1. V3Co [Pm-3n]: DFT (PBE) cell length a 4.648 Å [lab value: a = 4.675 Å (cubic)]
2. monoclinic ordered InAl0.5Ga0.5O3 [Cm]: SevenNet-0 (machine-learned potential) formation enthalpy -1.92 eV/atom
3. orthorhombic ordered W0.5Mo0.5Se1.5Te0.5 [Pmn21]: r2SCAN+rVV10 (remark: doubtful: it includes the strain energy of another functional's geometry) formation enthalpy -0.53 eV/atom
4. trigonal NbMo3Se5Te3 [P3m1]: rev-vdW-DF2 cell length a 3.424 Å, unit cell dimension c 26.67 Å
5. rhombohedral AuAlO2(11-20) slab [R-3m], film 4.3 angstroms in thickness: DFT (PBEsol) E_surf 1.50 J m-2
6. HfN [P63/mmc], (10-10) surface, 5.4 Å film: PET-OMat-S (machine-learned potential) E_surf 1.46 J m-2
7. double perovskite La2CrFeO6 [R-3], V(La)× center, 30-atom simulation cell: DFT (PBEsol) average outward movement of the atoms coordinating the defect site 0.187 Å, maximum host-atom displacement Δr_max 0.193 Å
8. orthorhombic Zn3O2S(100) slab [Imm2], film 5.2 angstroms in thickness: DFT (PBE) IP 5.99 eV
9. chalcopyrite CuAlS2(110) slab, film 9.4 angstroms in thickness: PBE+D3 (remark: doubtful: it includes the strain energy of another functional's geometry) E_surf 0.78 J m-2
10. orthorhombic Pb3Se2Te(100) slab [Immm], film 6.7 angstroms in thickness: DFT (PBE) (remark: doubtful: the k-mesh, or the interpolation on it, may be too coarse) E_surf 0.43 J m-2
11. Ba2ZnMoO6 [Fm-3m], (110) surface, 5.8 Å film: DFT (PBE) IP 5.28 eV
12. trigonal TaW3S4Se4 [P3m1], Nb(W) center (site 3 of 3), on 1 of 9 sublattice sites: PBE+D3(BJ) energy of substitution -0.83 eV
13. tetragonal LiAg3Be4P4 [I4mm]: optB88-vdW (remark: doubtful: it includes the strain energy of another functional's geometry) formation enthalpy -0.21 eV/atom
14. MgHfTiO5 [C2/m], (001) surface, 10.1 Å film: DFT (PBE) IP 5.69 eV
15. trigonal Si2CGe [P3m1], Li(i)× center, 32-atom simulation cell: DFT (PBE) maximum host-atom displacement Δr_max 0.192 Å
16. InGaS2 [R3m], sheet, 4 layers: PBE+D3(BJ) mean NN distance 2.442 Å, distance between the outermost atomic planes 28.62 Å, avg. interlayer spacing 7.894 Å
17. cubic Ag2O [Pn-3m], H substituting for O, 1 in 8: DFT (PBEsol) calculated width of the largest electronic gap close to EF 0.382 eV, calculated energy gap between occupied and unoccupied states 0.000 eV [lab value: undoped Ag2O (Pn-3m): band gap 1.2 eV (approximate value)]
18. α-quartz SiO2 [P3121], (0001) surface, 9.2 Å film: DFT (PBEsol) E_surf 2.34 J m-2 [lab value: SiO2 (quartz, P3121): mean surface energy 0.78 J/m² (powder)]
19. monoclinic HfSnSe4 [P2/m], two-dimensional structure, number of layers: 1: r2SCAN+rVV10 calculated VBM–CBM gap 0.00 eV
20. Re2SiGe [P21], (100) surface, 9.6 Å film: DFT (PBEsol) mean NN distance 2.461 Å, slab thickness between the outermost nuclei 8.582 Å, smallest interatomic separation 2.422 Å
21. tetragonal Co2Sb [P4/nmm]: PET-OMat-S (machine-learned potential) (remark: without LO-TO splitting) maximum zone-center phonon frequency (no LO-TO splitting) 232 cm⁻¹
22. orthorhombic ordered Mg0.5Zn0.5O(010) slab [Pmc21], film 17.0 angstroms in thickness: DFT (LDA) E_vac − E_CBM 4.89 eV
23. monoclinic ordered K3AuSi2.5Ge1.5 [Pm]: PET-MAD-S 1.6 (machine-learned potential) formation enthalpy -0.23 eV/atom
24. orthorhombic SnSi2CGe2 [Imm2]: vdW-DF-cx density of electronic states g(E) within roughly 0.2 eV on either side of the Fermi level 0.226 states/eV per atom
25. hexagonal ordered InSe0.5S0.5 [P63mc], two-dimensional structure, thickness of 2 layers: rVV10 energy of cleavage 0.32 J m-2
26. trigonal InAl5As6 [P3m1], V(Al)× center (site 3 of 5), 48-atom simulation cell: DFT (LDA) (remark: doubtful: the moment doesn't fit the electron count, so bands are partly filled on this k-mesh) total magnetic moment per cell 0.758 μ_B, maximum spin magnetic moment on a single atom 0.264 μ_B
27. hexagonal MoSeTe [P-6m2], As(Te) center, on 1 of 8 sublattice sites: DFT (LDA) (remark: doubtful: it includes the strain energy of another functional's geometry) energy of substitution 0.52 eV
28. ordered Hf0.5Zr0.5Si, slab model of the (010) surface, thickness t ≈ 11 Å (ordered-cell indices): DFT (PBE) E_vac − EF 3.86 eV
29. BP [P63/mmc], sheet, 3 layers: HSEsol calculated Eg (direct) 0.481 eV [lab value: BP (F-43m): smallest direct gap 4.25 eV (film, photo- and electroreflectance)]
30. tetragonal Ru2Pt2NiAl5 [P4mm]: DFT (r2SCAN) density of electronic states g(E) within roughly 0.2 eV on either side of the Fermi level 0.338 states/eV per atom
31. tetragonal SrScSi4(100) slab [I-4m2], film 6.3 angstroms in thickness: DFT (LDA) E_vac − EF 3.36 eV
32. monoclinic Pb3Sn2S3Se2 [Cm]: DFT (PBE) calculated energy gap between occupied and unoccupied states 0.056 eV